Relaxed structures from a DFT study of interstitial Co in MgAl2O4 (Fd-3m)

They can include metastable forms and reference structures, such as a clean host or a free molecule. Learned potentials proposed many of the starting structures, and made any amorphous part.

A periodic cell (Al52CoMg26O104, charge -1), relaxed in r2SCAN:
183
Lattice="12.1271 4.0424 0 4.0424 0 12.1271 0 -12.1271 4.0424" pbc="T T T"
Mg 9.086 1.014 1.017
O 1.873 -2.123 1.935
O 9.993 -2.127 1.93
O 4.156 0.1 1.906
O 12.208 0.118 1.934
Al 2.002 -4.035 2.031
Al 8.077 -2.023 2.017
Al 6.061 -0.012 2.004
Al 12.102 2.031 2.034
O 3.923 -4.145 2.122
O 6.164 -1.918 2.121
O 7.965 -0.111 2.127
O 10.193 2.168 2.115
Mg 7.06 -5.055 3.022
Mg 3.031 -1.014 3.019
Mg 11.106 -1.014 3.067
O 6.162 -8.218 3.933
O 12.008 -5.975 3.9
O 3.928 -5.949 3.91
O 2.122 -4.152 3.927
O 10.214 -4.164 3.92
O 7.957 -1.909 3.923
O 6.164 -0.115 3.926
O 11.992 2.152 3.934
Al 8.074 -8.091 4.037
Al 2.011 -6.076 4.032
Al 10.096 -6.062 4.036
Al 12.148 -4.056 4.006
Al 4.03 -4.047 4.033
Al 6.051 -2.028 4.027
Al 8.069 0.015 4.03
Al 10.069 2.084 4.008
O 4.157 -10.238 4.142
O 1.943 -7.987 4.088
O 9.982 -7.968 4.141
O 8.176 -6.174 4.142
O 5.944 -3.935 4.145
O 4.142 -2.136 4.143
O 1.917 0.091 4.149
O 9.977 0.196 4.086
O 8.161 1.94 4.14
O 12.238 -2.147 4.151
Mg 5.027 -7.085 5.022
Mg 9.066 -3.068 5.018
Mg 5.052 1.008 5.047
Mg 13.139 1.027 5.036
Mg 0.991 -11.102 5.053
O 12.301 -4.022 5.842
O 5.958 -10.231 5.946
O 8.178 -7.976 5.934
O 1.95 -6.217 5.898
O 9.98 -6.167 5.936
O 4.125 -3.942 5.947
O 5.934 -2.146 5.936
O 10.125 -1.737 5.946
O 8.178 0.148 5.94
O 9.982 1.971 5.919
Al 2.044 -8.113 6.02
Al 10.151 0.113 5.955
Al 4.05 -10.126 6.056
Al 10.097 -8.056 6.052
Al 8.056 -6.075 6.058
O 6.129 -5.961 6.14
Al 6.036 -4.059 6.058
Al 12.121 -2.108 6.126
Al 4.029 -2.032 6.057
Al 2.024 -0.004 6.055
O 2.153 -10.026 6.155
O 3.951 -8.225 6.151
O 12.005 -8.184 6.169
O 7.955 -4.168 6.19
O 2.133 -1.907 6.17
O 3.941 -0.115 6.168
O 12.022 -0.083 6.156
Mg 6.997 -0.978 7.024
Mg 7.05 -9.076 7.059
Mg 2.975 -5.073 7.073
Mg 11.135 -5.031 7.057
Al 9.768 -1.785 7.743
O 2.177 -8.244 7.943
O 10.194 -0.036 7.905
O 3.943 -10.026 7.962
O 10.197 -8.157 7.964
O 7.85 -6.043 7.953
O 6.12 -4.182 7.963
O 3.948 -1.898 7.97
O 12.445 -1.804 7.956
Al 2.022 -10.129 8.071
Al 4.037 -8.116 8.075
Al 12.121 -8.075 8.084
Al 6 -6.091 8.061
Al 8.02 -4.138 8.133
Al 4.042 0 8.077
Al 12.182 0.002 8.069
Al 14.162 2.038 8.092
O 5.912 -7.997 8.194
O 4.111 -6.19 8.198
O 12.25 -6.204 8.194
O 8.072 -2.153 8.181
O 5.944 0.121 8.191
O 14.104 0.181 8.211
O 12.243 1.917 8.194
O 9.796 -4.457 8.397
Co 11.152 -3.136 8.451
Mg 9.107 -6.986 9.084
Mg 5.041 -3.038 9.097
Mg 9.072 1.019 9.103
Mg 13.332 -3.087 9.152
O 4.124 -7.983 10.003
O 12.247 -7.985 10.001
O 5.918 -6.19 9.997
O 14.054 -6.192 9.992
O 8.033 -3.958 10.049
O 4.138 0.107 9.984
O 12.24 0.114 9.989
O 14.035 1.931 10.013
Al 8.067 -10.075 10.09
Al 6.047 -8.084 10.104
Al 4.04 -6.061 10.126
Al 12.126 -6.073 10.12
Al 6.044 0 10.11
Al 14.156 0.016 10.114
Al 12.125 2.011 10.107
O 6.159 -9.988 10.215
O 7.966 -8.17 10.208
O 3.939 -4.144 10.241
Al 9.958 -4.101 10.228
Al 8.021 -2.055 10.169
O 6.124 -1.9 10.234
O 7.949 -0.121 10.214
O 10.211 2.111 10.218
O 10.227 -6.032 10.341
O 12.086 -4.198 10.261
O 9.812 -2.22 10.301
O 14.292 -1.888 10.265
Mg 3.017 -9.109 11.129
Mg 11.117 -9.086 11.12
Mg 11.109 -1.065 11.071
Mg 15.157 3.042 11.126
Mg 6.995 -5.101 11.178
O 7.963 -9.99 12.009
O 6.162 -8.193 12.016
O 14.265 -8.195 12.014
O 3.939 -5.946 12.046
O 6.142 -0.089 12.015
O 14.253 -0.1 12.033
O 12.013 2.123 12.016
Al 6.054 -10.1 12.125
Al 8.08 -8.084 12.125
O 12.047 -5.976 12.063
O 10.215 -4.217 12.092
Al 12.135 -4.06 12.139
O 7.878 -1.9 12.085
Al 8.072 -0.013 12.127
Al 10.109 1.993 12.124
O 4.146 -10.219 12.233
Al 10.133 -6.11 12.183
Al 4.025 -4.039 12.152
O 12.245 -2.138 12.245
Al 6.017 -2.004 12.153
Al 14.15 -2.013 12.154
O 9.999 0.091 12.226
O 9.99 -8.011 12.27
O 8.184 -6.19 12.257
O 5.918 -3.924 12.265
O 14.054 -3.927 12.255
O 4.125 -2.123 12.256
Mg 5.048 -7.082 13.15
Mg 9.081 -3.018 13.109
Mg 13.148 -7.103 13.158
O 5.944 -10.221 14.026
O 8.183 -7.991 14.039
Al 4.03 -10.117 14.14
O 9.987 -6.206 14.067
Al 8.073 -6.067 14.149
O 12.239 -3.932 14.05
O 3.927 -8.206 14.245
Al 10.09 -8.111 14.163
O 6.162 -5.945 14.248
Al 14.145 -4.045 14.151
O 12.006 -8.209 14.263
O 14.251 -5.958 14.252
Mg 7.084 -9.129 15.143

A periodic cell (Al52CoMg26O104, atomic moments summing to 1 μB), relaxed in r2SCAN:
183
Lattice="12.1271 4.0424 0 4.0424 0 12.1271 0 -12.1271 4.0424" pbc="T T T"
Mg 9.092 1.012 1.019
O 1.892 -2.124 1.933
O 9.996 -2.135 1.928
O 4.159 0.098 1.906
O 12.226 0.119 1.932
Al 2.016 -4.037 2.031
Al 8.082 -2.029 2.018
Al 6.066 -0.014 2.008
Al 12.116 2.031 2.032
O 3.932 -4.157 2.126
O 6.171 -1.922 2.126
O 7.971 -0.117 2.128
O 10.204 2.159 2.12
Mg 7.067 -5.064 3.029
Mg 3.038 -1.012 3.025
Mg 11.116 -1.012 3.041
O 6.173 -8.215 3.943
O 3.941 -5.962 3.912
O 12.011 -5.955 3.941
O 2.133 -4.155 3.925
O 10.215 -4.155 3.934
O 7.963 -1.909 3.926
O 6.17 -0.122 3.931
O 12.002 2.149 3.933
Al 8.082 -8.089 4.048
Al 2.035 -6.077 4.02
Al 4.038 -4.052 4.038
Al 12.126 -4.044 4.046
Al 6.052 -2.032 4.029
Al 8.074 0.006 4.027
Al 10.082 2.072 4.007
O 4.163 -10.238 4.143
O 1.906 -7.998 4.135
Al 10.101 -6.059 4.053
O 4.145 -2.14 4.147
O 12.25 -2.131 4.145
O 1.917 0.098 4.15
O 9.991 0.166 4.098
O 8.17 1.921 4.147
O 9.993 -7.962 4.157
O 8.188 -6.17 4.159
O 5.951 -3.941 4.15
Mg 5.045 -7.083 5.038
Mg 9.064 -3.058 5.016
Mg 5.052 1.006 5.043
Mg 13.162 1.041 5.025
Mg 1.002 -11.115 5.054
O 5.962 -10.236 5.946
O 1.976 -6.195 5.881
O 12.237 -3.921 5.95
O 5.936 -2.147 5.936
O 8.203 0.117 5.948
Al 10.163 0.116 5.95
O 9.99 1.97 5.911
Al 2.038 -8.099 6.041
O 8.189 -7.973 5.95
O 9.99 -6.154 5.963
O 4.133 -3.943 5.952
O 10.187 -1.807 6.02
Al 4.051 -10.124 6.052
Al 10.105 -8.058 6.06
Al 8.071 -6.071 6.069
Al 6.042 -4.057 6.063
Al 4.033 -2.03 6.062
Al 12.192 -2.009 6.055
O 12.036 -0.076 6.142
Al 2.033 0 6.061
O 2.139 -10.012 6.157
O 3.951 -8.222 6.154
O 12.013 -8.184 6.177
O 6.152 -5.96 6.159
O 7.968 -4.155 6.199
O 2.139 -1.901 6.175
O 3.946 -0.11 6.175
Mg 6.969 -0.964 7.023
Mg 7.06 -9.091 7.06
Mg 2.995 -5.069 7.085
Mg 11.114 -5.028 7.118
Al 9.714 -1.694 7.75
O 2.176 -8.246 7.941
O 12.505 -1.825 7.895
O 10.196 0.028 7.881
O 3.945 -10.025 7.957
O 10.207 -8.166 7.967
O 7.899 -6.012 7.973
O 6.132 -4.178 7.97
O 3.954 -1.893 7.977
Al 2.031 -10.131 8.071
Al 4.052 -8.116 8.07
Al 12.126 -8.075 8.086
Al 6.021 -6.089 8.074
Al 8.022 -4.118 8.126
Al 4.042 0.006 8.091
Al 12.199 0.01 8.073
Al 14.172 2.043 8.099
O 5.932 -7.998 8.196
O 4.124 -6.194 8.202
O 12.247 -6.183 8.204
O 8.059 -2.132 8.186
O 5.944 0.125 8.209
O 14.112 0.183 8.216
O 12.257 1.92 8.196
O 9.847 -4.238 8.354
Co 11.16 -2.773 8.76
Mg 9.082 -7.062 9.095
Mg 5.046 -3.035 9.102
Mg 9.072 1.045 9.118
Mg 13.388 -3.116 9.179
O 4.125 -7.989 9.998
O 12.248 -7.982 10
O 5.929 -6.2 10
O 14.057 -6.184 9.991
O 8.043 -3.979 10.041
O 4.147 0.112 10.006
O 12.245 0.109 9.983
O 14.042 1.929 10.021
Al 8.071 -10.091 10.099
Al 6.046 -8.098 10.109
Al 4.053 -6.061 10.13
Al 12.136 -6.079 10.122
Al 6.056 -0.003 10.118
Al 14.169 0.018 10.121
Al 12.135 2.017 10.111
O 6.162 -10.005 10.221
O 7.959 -8.192 10.218
Al 9.925 -4.179 10.238
O 3.951 -4.145 10.245
Al 8.029 -2.066 10.173
O 6.142 -1.907 10.238
O 7.978 -0.139 10.213
O 10.223 2.115 10.226
O 10.207 -6.031 10.297
O 12.071 -4.198 10.258
O 9.859 -2.287 10.258
O 14.305 -1.885 10.27
Mg 3.032 -9.118 11.139
Mg 11.126 -9.095 11.121
Mg 11.119 -1.066 11.081
Mg 15.161 3.042 11.136
Mg 6.995 -5.113 11.183
O 7.961 -9.998 12.013
O 6.161 -8.199 12.02
O 14.269 -8.189 12.02
O 12.038 -5.984 12.045
O 3.948 -5.95 12.049
O 6.167 -0.098 12.02
O 14.26 -0.103 12.038
O 12.021 2.124 12.022
Al 6.054 -10.101 12.137
Al 8.077 -8.096 12.135
O 10.204 -4.235 12.086
Al 12.133 -4.063 12.141
O 7.917 -1.915 12.068
Al 8.087 -0.015 12.13
Al 10.117 1.997 12.13
Al 10.13 -6.127 12.18
Al 4.036 -4.039 12.152
O 12.244 -2.146 12.248
Al 6.036 -2.011 12.154
Al 14.158 -2.016 12.156
O 10.005 0.084 12.224
O 4.152 -10.217 12.253
O 9.992 -8.018 12.266
O 8.193 -6.2 12.255
O 5.934 -3.926 12.267
O 14.053 -3.934 12.251
O 4.14 -2.123 12.258
Mg 9.091 -3.033 13.13
Mg 5.048 -7.09 13.157
Mg 13.151 -7.094 13.163
O 5.955 -10.221 14.045
O 8.187 -7.997 14.047
O 12.24 -3.941 14.05
O 9.996 -6.211 14.065
Al 4.039 -10.11 14.164
Al 10.1 -8.112 14.172
Al 8.085 -6.074 14.151
Al 14.149 -4.049 14.155
O 3.929 -8.202 14.267
O 12.015 -8.204 14.27
O 6.174 -5.957 14.252
O 14.258 -5.957 14.268
Mg 7.076 -9.115 15.168

A periodic cell (Al52CoMg26O104, charge +2, atomic moments summing to 2.9 μB), relaxed in r2SCAN:
183
Lattice="12.1271 4.0424 0 4.0424 0 12.1271 0 -12.1271 4.0424" pbc="T T T"
Mg 9.102 1.015 1.012
O 1.92 -2.127 1.915
O 9.974 -2.112 1.899
O 4.122 0.126 1.945
O 12.252 0.113 1.917
Al 2.031 -4.042 2.028
Al 8.073 -1.996 2.026
Al 12.138 2.023 2.019
O 3.937 -4.159 2.143
O 6.173 -1.896 2.114
O 7.962 -0.105 2.115
Al 6.033 0.029 2.067
O 10.223 2.123 2.131
Mg 7.062 -5.04 3.023
Mg 3.026 -1.018 3.049
Mg 11.124 -1.009 3.023
O 6.164 -8.195 3.921
O 3.931 -5.965 3.937
O 11.996 -5.955 3.935
O 2.128 -4.164 3.938
O 10.208 -4.159 3.936
O 7.972 -1.904 3.927
O 6.174 -0.11 3.947
O 12.018 2.132 3.93
Al 8.071 -8.102 4.025
Al 2.026 -6.068 4.034
Al 10.075 -6.094 3.993
Al 12.114 -4.06 4.021
Al 6.059 -2.022 4.049
Al 8.088 0.001 4.044
Al 10.11 2.02 4.04
Al 6.031 -10.068 4.067
O 9.976 -8.008 4.116
O 8.167 -6.19 4.116
Al 4.042 -4.051 4.055
O 1.885 0.116 4.145
O 4.121 -10.185 4.169
O 1.885 -7.991 4.157
O 5.956 -3.929 4.158
O 12.221 -2.16 4.158
O 4.151 -2.137 4.161
O 10.005 0.102 4.151
O 8.207 1.905 4.155
Mg 1.011 -11.116 5.043
Mg 9.09 -3.02 5.04
Mg 13.142 1.009 5.044
Mg 5.064 -7.069 5.053
Mg 5.058 1.01 5.071
O 8.169 -8.005 5.93
O 1.903 -6.192 5.947
O 9.925 -6.248 5.871
O 5.939 -10.192 5.982
Al 2.083 -8.099 6.023
Al 10.081 -8.126 6.03
Al 8.048 -6.09 6.031
O 4.147 -3.941 5.966
O 5.956 -2.135 5.962
Al 12.137 -2.003 6.026
O 8.206 0.101 5.958
O 10.009 1.905 5.953
Al 4.047 -10.097 6.075
Al 6.063 -4.04 6.067
O 12.228 -3.95 6.056
Al 4.039 -2.029 6.07
Al 10.106 0.006 6.052
Al 8.088 2.019 6.066
Al 14.146 4.034 6.065
O 2.137 -10.001 6.172
O 3.95 -8.186 6.18
O 12.006 -8.177 6.17
O 6.176 -5.948 6.177
O 7.999 -4.158 6.172
O 2.115 -1.913 6.177
O 10.234 -1.917 6.176
O 3.92 -0.115 6.17
O 12.032 -0.123 6.181
Mg 10.947 -5.188 6.946
Mg 7.076 -9.098 7.092
Mg 3.02 -5.078 7.091
Mg 7.074 -1.01 7.076
O 3.949 -9.992 7.988
O 2.176 -8.217 7.953
O 10.216 -8.178 7.959
O 8.006 -5.948 7.963
O 6.195 -4.147 7.976
O 3.923 -1.91 7.981
O 12.031 -1.95 8.005
O 10.239 -0.118 7.974
Al 2.082 -10.147 8.077
Al 4.07 -8.066 8.104
Al 12.115 -8.101 8.068
Al 6.077 -6.06 8.091
Al 8.082 -4.049 8.072
Al 10.076 -1.995 8.058
Al 4.037 0.005 8.08
Al 12.141 0.033 8.062
Al 14.15 2.022 8.087
O 5.972 -7.965 8.202
O 4.175 -6.164 8.2
O 12.231 -6.07 8.184
O 10.074 -3.933 8.191
Co 12.466 -3.908 8.218
O 8.223 -2.132 8.205
O 5.953 0.11 8.192
O 14.036 0.111 8.206
O 12.223 1.893 8.22
Mg 9.095 -7.083 9.104
Mg 5.071 -3.021 9.084
Mg 9.091 1.015 9.08
Mg 12.49 -2.182 9.94
O 4.173 -7.966 10.002
O 12.219 -7.966 9.974
O 5.978 -6.167 9.997
O 14.029 -6.179 9.987
O 8.223 -3.915 9.99
O 10.104 -2.125 9.998
O 12.236 -0.037 10.007
O 4.145 0.111 9.989
O 14.014 1.892 10.008
Al 6.077 -8.083 10.111
Al 4.068 -6.062 10.104
Al 12.137 -6.095 10.13
Al 10.074 -4.063 10.132
Al 8.081 -2.004 10.117
Al 6.062 0.004 10.098
Al 14.227 0.03 10.121
Al 12.113 2.018 10.12
O 6.183 -9.997 10.214
O 7.987 -8.199 10.219
O 10.233 -5.944 10.213
O 3.974 -4.133 10.225
O 12.031 -4.116 10.179
O 6.189 -1.907 10.213
O 14.319 -1.874 10.25
O 7.998 -0.108 10.223
O 10.213 2.103 10.223
Mg 3.02 -9.072 11.095
Mg 11.119 -9.1 11.117
Mg 7.081 -5.045 11.118
Mg 15.167 3.017 11.106
Mg 10.939 -0.867 11.257
O 7.98 -9.998 12.013
O 6.184 -8.197 12.017
O 14.241 -8.202 12.015
O 3.972 -5.941 12.033
O 12.029 -5.938 12.009
O 10.235 -4.144 12.012
O 8.001 -1.898 12.015
O 6.169 -0.109 12.01
O 14.29 -0.091 12.033
O 11.995 2.098 12.01
Al 6.062 -10.104 12.119
Al 8.087 -8.087 12.124
Al 10.101 -6.071 12.136
Al 4.077 -4.03 12.138
O 12.236 -2.11 12.096
Al 6.074 -2.018 12.131
O 4.143 -10.211 12.224
O 10.005 -7.975 12.232
O 8.205 -6.167 12.232
Al 12.138 -4.057 12.163
O 5.98 -3.921 12.245
O 14.034 -3.913 12.239
O 4.168 -2.123 12.24
Al 14.225 -1.999 12.158
Al 8.041 0.032 12.156
O 9.913 0.187 12.318
Mg 5.072 -7.084 13.138
Mg 13.131 -7.084 13.14
Mg 9.088 -3.04 13.152
O 5.947 -10.216 14.033
O 8.2 -7.976 14.031
O 10.002 -6.173 14.031
O 12.223 -3.895 14.025
Al 4.038 -10.107 14.132
Al 10.103 -8.092 14.142
Al 14.148 -4.034 14.147
O 12.007 -8.211 14.247
Al 8.088 -6.066 14.15
O 14.245 -5.943 14.24
O 3.923 -8.191 14.252
O 6.176 -5.96 14.263
Mg 7.065 -9.089 15.143

A periodic cell (Al52CoMg26O104, charge +4, atomic moments summing to 1 μB), relaxed in r2SCAN with forces of up to 0.11 eV/Å left:
183
Lattice="12.1271 4.0424 0 4.0424 0 12.1271 0 -12.1271 4.0424" pbc="T T T"
Mg 9.105 1.018 1.015
O 1.914 -2.112 1.894
O 9.974 -2.123 1.898
O 4.093 0.134 1.939
O 12.253 0.102 1.899
Al 2.033 -4.048 2.017
Al 12.143 1.985 1.989
O 3.93 -4.158 2.14
Al 8.08 -1.995 2.072
O 6.18 -1.898 2.125
O 7.967 -0.108 2.125
Al 6.033 0.025 2.073
O 10.256 2.148 2.11
Mg 11.121 -1.012 3.014
Mg 7.043 -5.043 3.051
Mg 3.012 -1.019 3.057
O 6.145 -8.191 3.938
O 3.922 -5.97 3.941
O 2.116 -4.162 3.927
O 10.225 -4.149 3.919
Al 12.112 -4.033 3.935
O 6.166 -0.105 3.95
O 12.04 2.109 3.893
Al 8.055 -8.086 4.047
Al 2.03 -6.055 4.032
Al 10.036 -6.08 4.017
O 7.976 -1.908 3.955
Al 10.106 2.001 4.032
Al 6.026 -10.066 4.073
O 9.972 -7.988 4.137
O 8.159 -6.176 4.139
O 12.002 -5.929 4.114
Al 4.031 -4.047 4.052
Al 6.05 -2.02 4.062
Al 8.086 -0.004 4.058
O 1.847 0.14 4.142
O 10.019 0.103 4.148
O 8.219 1.898 4.149
O 4.091 -10.192 4.18
O 1.853 -7.993 4.181
O 5.935 -3.926 4.162
O 12.207 -2.177 4.165
O 4.135 -2.133 4.163
Mg 1.169 -11.232 4.928
Mg 5.04 -7.073 5.077
Mg 9.108 -3.048 5.071
Mg 5.045 1.026 5.065
Mg 13.15 0.998 5.053
O 8.163 -7.992 5.949
O 1.888 -6.175 5.94
O 9.918 -6.201 5.923
O 10.031 1.896 5.949
O 5.906 -10.187 5.995
Al 10.04 -8.112 6.044
Al 2.042 -8.046 6.045
O 4.123 -3.937 5.963
O 5.936 -2.134 5.968
Al 12.13 -1.99 6.026
Al 10.109 0.002 6.048
O 8.218 0.104 5.967
Al 4.018 -10.101 6.076
Al 8.064 -6.061 6.063
Al 6.033 -4.043 6.06
Al 4.028 -2.024 6.066
Al 8.099 2.025 6.061
O 2.012 -9.976 6.197
O 3.874 -8.18 6.233
O 12.009 -8.006 6.195
O 6.164 -5.951 6.182
O 7.966 -4.145 6.185
O 12.211 -3.94 6.165
O 2.095 -1.895 6.179
O 10.245 -1.902 6.169
O 3.908 -0.104 6.161
O 12.053 -0.132 6.216
Mg 11.71 -5.847 6.285
Mg 7.084 -9.112 7.09
Mg 3.009 -5.069 7.096
Mg 7.082 -1.025 7.064
O 3.872 -9.945 7.998
O 1.853 -8.199 7.974
O 10.228 -8.21 7.967
O 7.978 -5.934 7.978
O 6.147 -4.152 7.976
O 12.048 -2.127 7.976
Al 10.09 -2.001 8.041
O 3.908 -1.897 7.979
O 10.28 -0.14 7.985
Al 2.037 -10.126 8.129
Al 12.108 -8.193 8.094
Al 4.127 -8.066 8.114
Al 6.063 -6.063 8.085
Al 8 -4.061 8.055
Co 12.127 -4.042 8.085
Al 4.04 0.004 8.07
Al 12.146 0.109 8.075
Al 14.148 2.042 8.096
O 5.98 -7.974 8.193
O 4.149 -6.193 8.191
O 12.207 -5.958 8.193
O 10.274 -3.928 8.196
O 8.255 -2.181 8.171
O 5.961 0.106 8.178
O 14.026 0.125 8.203
O 12.213 1.933 8.235
Mg 9.118 -7.058 9.073
Mg 5.042 -3.015 9.079
Mg 9.115 1.021 9.069
O 8.253 -3.946 9.935
Mg 12.544 -2.238 9.884
O 4.16 -7.982 9.985
O 12.201 -7.953 9.953
O 5.963 -6.176 9.988
O 14.01 -6.182 10.001
O 12.043 -4.145 10.005
O 10.115 -2.151 9.972
O 12.245 -0.079 9.975
O 4.159 0.108 10.002
O 13.998 1.895 10.018
Al 6.093 -8.084 10.11
Al 14.145 -8.086 10.122
Al 4.063 -6.066 10.106
Al 12.124 -6.094 10.144
Al 10.085 -4.081 10.124
Al 8.108 -2.025 10.093
Al 6.093 -0.024 10.055
Al 14.214 0.026 10.125
Al 12.111 2.058 10.138
O 6.191 -9.992 10.202
O 8.004 -8.189 10.207
O 10.239 -5.952 10.23
O 3.964 -4.135 10.22
O 6.221 -1.94 10.174
O 14.336 -1.884 10.247
O 8.034 -0.132 10.188
O 10.213 2.113 10.233
Mg 3.019 -9.078 11.099
Mg 11.104 -9.082 11.117
Mg 7.087 -5.053 11.092
Mg 15.149 3.024 11.112
Mg 10.959 -0.895 11.241
O 6.239 -0.18 11.938
O 7.991 -9.993 12.008
O 6.191 -8.2 12.007
O 14.234 -8.187 12.022
O 3.967 -5.951 12.03
O 12.047 -5.908 12.005
O 10.273 -4.133 11.989
O 8.036 -1.934 11.989
O 14.282 -0.097 12.032
O 11.991 2.11 12.025
Al 6.076 -10.106 12.108
Al 8.095 -8.079 12.117
Al 10.097 -6.072 12.137
Al 4.072 -4.042 12.122
O 12.252 -2.155 12.056
Al 6.101 -2.062 12.096
Al 8.085 0 12.127
O 4.151 -10.218 12.216
O 10.01 -7.965 12.242
O 8.205 -6.156 12.229
Al 12.142 -4.05 12.235
O 5.982 -3.936 12.231
O 4.179 -2.11 12.229
Al 14.218 -2.004 12.153
O 14.029 -3.935 12.251
O 9.931 0.181 12.316
Mg 5.084 -7.083 13.119
Mg 13.133 -7.072 13.157
Mg 9.108 -3.052 13.158
O 5.946 -10.229 14.046
O 8.196 -7.968 14.03
O 10 -6.158 14.029
Al 4.046 -10.132 14.098
Al 8.085 -6.063 14.148
Al 14.148 -4.042 14.148
O 12.224 -3.901 14.062
O 3.945 -8.226 14.236
Al 10.094 -8.079 14.152
O 12 -8.186 14.27
O 6.169 -5.968 14.268
O 14.28 -5.961 14.272
Mg 7.061 -9.074 15.139

A periodic cell (Al24CoMg12O48, charge +3), relaxed in r2SCAN with forces of up to 0.22 eV/Å left:
85
Lattice="-8.0847 -4.0424 4.0424 -4.0424 4.0424 8.0847 -4.0424 8.0847 -4.0424" pbc="T T T"
Al -2.035 4.047 -2.01
Al -4.034 6.109 -1.988
O -5.941 6.21 -1.877
O -9.959 4.035 -0.077
O -4.166 6.266 -0.066
O -6.159 8.037 -0.069
Al -2.058 1.986 -0.012
Al -8.067 4.024 0.018
Al -6.022 6.075 0.024
O -3.979 1.827 0.12
O -6.184 4.207 0.112
O -7.973 6.164 0.111
Mg -7.063 0.97 1.021
Mg -11.127 5.085 1.054
Mg -6.86 9.396 1.231
O -2.168 1.882 1.894
O -7.972 4.205 1.901
O -6.172 5.97 1.915
O -8.158 8.036 1.925
Al -2.012 0.004 2.009
O -10.216 1.94 1.957
Al -4.066 2.018 1.976
Al -6.064 4.045 2.02
O -8.211 -0.151 2.127
O -3.971 0.054 2.113
O -5.955 2.12 2.126
O -4.156 3.885 2.14
Al -8.062 6.071 2.064
O -9.961 6.208 2.145
O -12.266 3.991 2.198
Mg -5.241 -1.332 2.803
Mg -9.059 3.043 3.039
Mg -5.065 7.122 3.02
O -8.213 -1.95 3.904
O -10.048 -0.146 3.934
O -4.15 1.925 3.935
O -5.944 3.883 3.927
O -8.149 6.266 3.919
O -9.928 8.031 3.902
Al -8.181 -0.051 4.013
Co -4.047 0.005 4.04
Al -6.106 2.015 4.016
Al -4.063 4.069 4.022
O -5.971 0.046 4.103
O -7.962 1.825 4.104
Al -12.03 4.101 4.066
O -10.165 4.196 4.147
Al -10.071 6.107 4.05
Al -8.061 8.143 4.139
O -12.003 6.001 4.178
O -6.176 8.247 4.159
O -7.951 10.043 4.164
Mg -11.155 1.005 5.043
Mg -7.082 5.046 5.012
Mg -11.067 9.125 5.041
O -7.95 0.06 5.883
O -6.19 1.877 5.915
O -3.969 4.06 5.913
Al -8.097 1.984 6.025
Al -10.095 4.047 6.049
O -12.008 4.203 5.952
O -10.17 5.983 5.953
O -7.98 8.239 6.004
Al -6.078 0 6.072
O -9.999 2.111 6.124
O -8.191 3.895 6.119
Al -12.036 6.126 6.11
O -6.005 6.154 6.169
O -12.207 8.084 6.211
O -13.881 6.296 6.328
Mg -9.09 -1.034 7.026
Mg -5.104 3.008 7.077
Mg -9.088 7.087 7.111
Al -10.159 1.967 7.99
O -8.224 2.094 7.961
O -9.998 3.892 7.959
Al -8.11 3.993 7.983
O -12.174 6.211 8.035
O -12.084 1.882 8.129
O -10.255 0.02 8.159
O -6.243 4.102 8.22
Al -14.101 6.128 8.176
O -10.38 1.805 9.837
Al -10.111 0.005 10.103
Al -12.223 1.969 10.055

A periodic cell (Al24CoMg12O48, charge -1), relaxed in r2SCAN with forces of up to 0.19 eV/Å left:
85
Lattice="-8.0847 -4.0424 4.0424 -4.0424 4.0424 8.0847 -4.0424 8.0847 -4.0424" pbc="T T T"
Al -2.056 4.039 -1.982
Al -4.068 6.056 -1.982
O -5.975 6.147 -1.93
O -6.049 7.918 -0.211
O -10.018 4 -0.064
O -4.192 6.149 -0.136
Al -2.027 2.017 0.018
Al -6.081 6.055 -0.018
O -3.934 1.896 0.117
Al -8.125 4.098 0.053
O -6.195 4.159 0.101
O -7.99 5.968 0.119
Mg -7.138 9.058 0.94
Mg -7.117 1 0.969
Mg -11.153 5.074 1.063
O -3.958 0.104 1.891
O -10.227 1.902 1.942
O -2.145 1.904 1.914
O -6.194 5.91 1.898
Al -2.033 -0.028 1.995
Al -4.06 2.015 2.014
Al -6.089 4.026 2.01
O -7.989 4.183 1.951
Al -8.066 6.081 2.025
Al -10.094 8.067 2.03
O -8.213 -0.107 2.147
O -5.977 2.121 2.115
O -4.17 3.93 2.128
O -9.955 6.166 2.105
O -8.214 7.968 2.148
O -12.258 3.936 2.156
Mg -5.061 -1.017 3.025
Mg -9.092 3.021 3.032
Mg -5.113 6.898 3.123
O -4.191 2.132 3.905
O -5.973 3.933 3.93
O -8.172 6.156 3.938
O -9.978 7.957 3.95
O -8.208 -1.897 3.955
O -10.01 -0.101 3.968
Al -6.077 2.014 4.033
O -11.858 6.022 4.032
Al -10.033 6.014 3.988
Al -8.094 0.001 4.058
Al -4.061 4.03 4.06
Al -12.204 4.074 4.114
Al -8.091 8.082 4.081
O -6.173 0.106 4.151
O -7.969 1.904 4.161
O -10.194 4.134 4.16
O -6.231 8.101 4.236
O -8.027 9.971 4.263
Mg -11.096 9.113 5.021
Mg -11.15 1.06 5.076
Mg -7.077 5.039 5.087
O -11.918 3.709 5.944
O -7.953 0.091 5.965
O -6.164 1.901 5.962
O -4.029 4.235 5.962
O -10.139 5.927 5.951
Al -11.887 6.341 5.961
O -7.995 8.176 6.011
Al -8.062 1.997 6.081
Al -10.109 3.959 6.059
O -9.925 2.05 6.196
O -8.19 3.905 6.182
O -5.977 6.179 6.209
O -12.281 8.073 6.17
Co -13.338 4.934 6.294
O -14.603 6.328 6.303
Mg -9.108 -1.021 7.088
Mg -4.981 2.987 7.075
Mg -9.087 7.074 7.122
O -8.189 2.123 7.988
O -9.992 3.909 7.976
Al -10.104 1.997 8.098
Al -8.089 4.028 8.083
Al -14.175 6.114 8.135
O -12.199 6.331 8.091
O -10.236 0.087 8.224
O -11.999 1.879 8.224
O -6.167 4.134 8.184
O -10.241 1.917 10.011
Al -10.204 0.015 10.148
Al -12.152 2.041 10.121
